Formula, Symmetry, System, Theory, Remark, Result, expt.
monoclinic ordered Cd0.5Zn0.5S, No. 8, +1.8% shear strain between [100] and [010], PBE0@PBE, -, calculated energy gap 3.28 eV, -
alpha-cristobalite O2Si, No. 92, -1% uniaxial strain along [110], HSE06@PBE, -, calculated minimum direct band gap 7.434 eV, "unstrained O2Si (P42/mnm): optical gap = 8.75 eV (single crystal, 290 K, optical absorption threshold)"
Hf2S6Zr, -, "two-dimensional (2D) nanosheet, -0.75% biaxial strain in its plane", HSEsol, -, calculated energy gap 1.76 eV, -
monoclinic AlN4Sc2Y, No. 8, Cm order with 54% unlike pairs, PET-OMAD-S (machine-learned potential), -, V/N 11.3 Å³/atom, -
Sr2VMoO6, Fm-3m, -, DFT-LDA, not the ground state; doubtful, D(E) averaged from about 0.2 eV below to about 0.2 eV above EF 0.351 states/eV per atom, -
CuPt-type In0.5Al0.5P, -, -, DFT (PBE), -, V/N 23.5 Å³/atom, -
cubic FRb, No. 225, -, GW (G0W0@PBE), -, calculated minimum direct band gap 9.539 eV, "band gap = 10.3 eV (rock salt, mostly low-temperature values)"
NaAsF6, R-3, -, DFT (PBEsol), -, V/N 14.5 Å³/atom, -